First-principles data

We ran r²SCAN+rVV10 on C2H8ONI (P-1, triclinic) and found that its rms displacement at 298 K (O, a) is 0.187 Å, its rms displacement at 298 K (O, b) is 0.177 Å, its rms displacement at 298 K (O, c) is 0.222 Å, its rms displacement at 298 K (N, a) is 0.176 Å, its rms displacement at 298 K (N, b) is 0.187 Å and its rms displacement at 298 K (N, c) is 0.181 Å.
When zinc metasilicate ilmenite is calculated with DFT-r2SCAN, the isochoric specific heat at 298 K is 0.582 J/(g K).
We ran r²SCAN + spin-orbit coupling on p-type transport in Cs2Ni3Se4 (Fmmm, orthorhombic) (remark: The undoped crystal's own electrons and holes change the coefficient by 10 μV/K or more up to 10¹⁸ per cm³ at 600 K and up to 10¹⁹ at 900 K, and the second set's often at heavier doping and lower temperature too. Those values, of which some even have their sign reversed, hang on the gap, and on giving electrons and holes the same relaxation time. r2SCAN usually makes a gap too narrow. HSE06 gives these bands a gap of 1.93 eV) and found that its highest power factor over relaxation time (300 K) is 13 ×10¹⁰ W/(m K² s), its highest power factor over relaxation time (600 K) is 17 ×10¹⁰ W/(m K² s) and its highest power factor over relaxation time (900 K) is 16 ×10¹⁰ W/(m K² s).
When Zr3WN6 (Cmc2_1, orthorhombic) (at 600 kelvin) is calculated with DFT-r2SCAN, the lattice thermal conductivity is 3.5 W/(m K), the isotopically pure lattice thermal conductivity is 3.5 W/(m K), the lattice thermal conductivity in 100 nm grains is 2.8 W/(m K), the lattice thermal diffusivity is 1.2 mm²/s, the isochoric heat capacity is 3.02 MJ/(m³ K) and the heat capacity weighted anharmonic linewidth percent of frequency is 3.7.
We ran DFT-r2SCAN on melilite-type dibarium magnesium disilicate and found that its elastic constant (C11) is 147 GPa, its elastic constant (C12) is 65.9 GPa, its elastic constant (C13) is 63.3 GPa, its elastic constant (C33) is 137 GPa, its elastic constant (C44) is 44.7 GPa and its elastic constant (C66) is 50.8 GPa.
When SrGaTaO5 (C2/c) (at 600 K) is calculated with DFT-r2SCAN, the lattice thermal conductivity (a) is 2.5 W/(m K), the lattice thermal conductivity (b) is 1.8 W/(m K) and the lattice thermal conductivity (c) is 2.4 W/(m K).
We ran r²SCAN+rVV10 on Ba4SbAsO (I4mm) (at 300 K) and found that its lattice thermal conductivity within one 100 nm grain (a) is 0.77 W/(m K), its lattice thermal conductivity within one 100 nm grain (b) is 0.77 W/(m K) and its lattice thermal conductivity within one 100 nm grain (c) is 0.44 W/(m K).
When ZrP2S7 (Fddd, orthorhombic) is calculated with r²SCAN+rVV10 and r²SCAN, the mean longitudinal polar phonon is 40 meV.
We ran DFT-r2SCAN on zinc germanium dinitride (P2_1/c, monoclinic) and found that its mean longitudinal polar phonon is 77 meV.
When SrAu2SnSe4 (I222, orthorhombic) is calculated with r²SCAN+rVV10 and r²SCAN, the strongest infrared line is 214 cm-1, the strongest infrared line's intensity is 244 km/mol, the total infrared intensity is 901 km/mol and the highest polar longitudinal frequency is 242 cm-1.
When stillwellite-type PrGeBO5 (P31) is calculated with DFT-r2SCAN, the elastic constant (C11) is 233 GPa, the elastic constant (C12) is 96.3 GPa, the elastic constant (C13) is 99.2 GPa, the elastic constant (C33) is 288 GPa, the elastic constant (C44) is 68.2 GPa and the elastic constant (C14) is -6.2 GPa.
We ran DFT-r2SCAN on NaPr2OsO6 (P2_1/c, monoclinic) and found that its rms displacement at 298 K (Os, a) is 0.060 Å, its rms displacement at 298 K (Os, b) is 0.058 Å, its rms displacement at 298 K (Os, c) is 0.059 Å, its rms displacement at 298 K (O, a) is 0.087 Å, its rms displacement at 298 K (O, b) is 0.083 Å and its rms displacement at 298 K (O, c) is 0.088 Å.
We ran r²SCAN+rVV10 on AlSiTe3 (P-31m) and found that its energy above hull is 0.0 meV/atom, its cohesive energy is 3.54 eV/atom, its density is 4.99 g/cm³ and its formation energy with spin-orbit coupling is -0.318 eV/atom.
When p-type transport in BaSrMgAsP (Cmc2_1, orthorhombic) is calculated with r²SCAN + spin-orbit coupling, the Seebeck coefficient at 300 K (doping 1e+18 per cm³) is 476 μV/K, the Seebeck coefficient at 300 K (doping 1e+19 per cm³) is 285 μV/K, the Seebeck coefficient at 300 K (doping 1e+20 per cm³) is 136 μV/K and the Seebeck coefficient at 300 K (doping 1e+21 per cm³) is 42 μV/K.
We ran HSE06 + spin-orbit coupling on n-type conduction in InAl3As4 (P-43m, cubic) and found that its highest power factor over relaxation time (300 K) is 10 ×10¹⁰ W/(m K² s), its highest power factor over relaxation time (600 K) is 40 ×10¹⁰ W/(m K² s) and its highest power factor over relaxation time (900 K) is 86 ×10¹⁰ W/(m K² s).
We ran DFT-r2SCAN on Cd5(BO3)3F (Cm, monoclinic) (remark: signs depend on the cell's orientation) and found that its piezoelectric stress coefficient (e11) is 0.33 C/m², its piezoelectric stress coefficient (e12) is 0.61 C/m², its piezoelectric stress coefficient (e13) is 0.04 C/m², its piezoelectric stress coefficient (e15) is 0.03 C/m², its piezoelectric stress coefficient (e24) is 0.27 C/m² and its piezoelectric stress coefficient (e26) is 0.78 C/m².
When n-type conduction in SrGeV2O8 (C2/c, monoclinic) is calculated with r²SCAN + spin-orbit coupling, the Seebeck coefficient at 300 K (doping 1e+18 per cm³) is -734 μV/K, the Seebeck coefficient at 300 K (doping 1e+19 per cm³) is -536 μV/K, the Seebeck coefficient at 300 K (doping 1e+20 per cm³) is -338 μV/K and the Seebeck coefficient at 300 K (doping 1e+21 per cm³) is -149 μV/K.
When Pb2TmSbO6 (R-3, rhombohedral) is calculated with DFT-r2SCAN (remark: has imaginary modes; without LO-TO splitting), the highest zone-center phonon frequency is 752 cm⁻¹.
We ran DFT-r2SCAN on Ag5AuF4 (Cm, monoclinic) and found that its largest Pockels coefficient is 3.14 pm/V, its largest n3r is 58.2 pm/V and its largest n3r over the permittivity along the field is 5.13 pm/V.
We ran DFT-r2SCAN on magnesium hydroxide fluoride (Pnma, orthorhombic) and found that its electronic permittivity is 2.23, its ionic permittivity is 3.66, its refractive index is 1.49, its birefringence is 0.005, its reflectance below the gap is 0.039 and its electronic polarisability is 2.50 Å³ per formula unit.
When Y3IrO6 (R-3, rhombohedral) is calculated with DFT-r2SCAN, the vibrational free energy (50 K) is 61 meV/atom, the vibrational free energy (100 K) is 60 meV/atom, the vibrational free energy (200 K) is 50 meV/atom, the vibrational free energy (298 K) is 33 meV/atom, the vibrational free energy (600 K) is -57 meV/atom and the vibrational free energy (1000 K) is -232 meV/atom.
We ran DFT-HSE06 on p-type transport in SmCuPb (P6_3mc, hexagonal) and found that its Seebeck coefficient at 600 K (doping 1e+18 per cm³) is -22 μV/K, its Seebeck coefficient at 600 K (doping 1e+19 per cm³) is -22 μV/K, its Seebeck coefficient at 600 K (doping 1e+20 per cm³) is -20 μV/K and its Seebeck coefficient at 600 K (doping 1e+21 per cm³) is 8 μV/K.
When electrons in Pb2O3 (R-3) is calculated with HSE06 + spin-orbit coupling, the Seebeck coefficient at 900 K (doping 1e+18 per cm³) is -671 μV/K, the Seebeck coefficient at 900 K (doping 1e+19 per cm³) is -473 μV/K, the Seebeck coefficient at 900 K (doping 1e+20 per cm³) is -278 μV/K and the Seebeck coefficient at 900 K (doping 1e+21 per cm³) is -109 μV/K.
In the lab, HoPO4 (I41/amd) shows a highest zone-centre phonon of 1057 cm⁻¹ (Raman). We ran DFT-r2SCAN on holmium(III) phosphate (I4_1/amd, tetragonal) (remark: without LO-TO splitting) and found that its highest zone-center phonon frequency is 1063 cm⁻¹.